Simulation summary

α-quartz SiO2 [P3221] / DFT (PBEsol) / unit-cell edge length a 4.958 Å / c 5.453 Å / ρ_calc 2.578 g/cc / mean NN distance 1.621 Å; vs experiment: a = 4.9, c = 5.397 Å (α-quartz, single crystal), density 2.65 g/cm³ (β-quartz (low-temperature form, trigonal), 293 K)
Zr₂BiNaO₆ [Imm2] / DFT (r2SCAN) (remark: doubtful) / conduction-band effective mass 0.74 m0
LiI [P-3m1] / rev-vdW-DF2 (remark: without LO-TO splitting) / top zone-centre optical mode 296 cm⁻¹; vs experiment: LiI (Fm-3m): highest zone-centre phonon 144 cm⁻¹ (film, far-infrared transmission)
GeSn₂ [P3m1], +3% uniaxial strain along [0001] / SevenNet-0 (machine-learned potential) / elastic strain energy 2.950 meV per atom / uniaxial stress (+ tensile, − compressive) 0.974 GPa